Ca-Ir-Al compound CaIr2Al7 (I4/mmm); PET-OMat-S (machine-learned potential) (remark: without LO-TO splitting); highest Γ-point phonon frequency: 351 cm⁻¹
B2 WMo (Pm-3m), +2% biaxial strain in the (001) plane, other dimensions held; optB88-vdW (remark: without LO-TO splitting); highest Γ-point phonon frequency: 156 cm⁻¹
Ta-Mo compound TaMo7 (P4/mmm); EAM (force field) (remark: without LO-TO splitting); highest Γ-point phonon frequency: 278 cm⁻¹
Ca-Au-In-Sn compound CaAu4In2Sn (R-3m); DFT-PBEsol (remark: without LO-TO splitting); highest Γ-point phonon frequency: 190 cm⁻¹
Tl2CdSiS4 (I-42m); MACE-MPA-0 (machine-learned potential) (remark: without LO-TO splitting); highest Γ-point phonon frequency: 467 cm⁻¹
SnSiAs2 (I-42d); PET-MAD-S 1.6 (machine-learned potential) (remark: without LO-TO splitting); highest Γ-point phonon frequency: 394 cm⁻¹
Ac2NOCl (P3m1); DFT-PBEsol (remark: without LO-TO splitting); highest Γ-point phonon frequency: 489 cm⁻¹
zirconium platinum germanide (ZrPtGe4) (P2/m); PET-OMat-S (machine-learned potential) (remark: without LO-TO splitting); highest Γ-point phonon frequency: 219 cm⁻¹
Tl2NaLaF6 (I4/m); PET-MAD-S 1.6 (machine-learned potential) (remark: without LO-TO splitting); highest Γ-point phonon frequency: 439 cm⁻¹
yttrium cobalt ruthenium germanide (Y2Co3RuGe4) (P-4m2); DFT-PBEsol (remark: without LO-TO splitting); highest Γ-point phonon frequency: 320 cm⁻¹
SrHOI (P63mc); SevenNet-0 (machine-learned potential) (remark: without LO-TO splitting); highest Γ-point phonon frequency: 3627 cm⁻¹
CO2 (R-3c), P = 1 GPa; PET-OMAD-S+D3(BJ) (machine-learned potential) (remark: without LO-TO splitting); highest Γ-point phonon frequency: 2387 cm⁻¹ [lab value: CO2 (alpha-CO2 (cubic), Pa-3): highest zone-centre phonon = 2344 cm⁻¹ (film, 65 K, infrared transmission spectroscopy)]
Ag2MgSiS2Se2 (C2); PET-MAD-S 1.6 (machine-learned potential) (remark: without LO-TO splitting); highest Γ-point phonon frequency: 480 cm⁻¹
barium silicide (BaSi2) (P4_332), (001) in-plane biaxial strain of -0.75%; DFT-r2SCAN (remark: without LO-TO splitting); highest Γ-point phonon frequency: 359 cm⁻¹ [lab value: BaSi2 (orthorhombic, Pnma): highest zone-centre phonon = 486 cm⁻¹ (film, Raman microscopy)]
Ce3ZnN (P4/mmm); DFT-PBEsol (remark: without LO-TO splitting); highest Γ-point phonon frequency: 432 cm⁻¹
ordered Ni3Al0.5Ga0.5Si2 (P6/mmm); PET-OMat-S (machine-learned potential) (remark: without LO-TO splitting); highest Γ-point phonon frequency: 452 cm⁻¹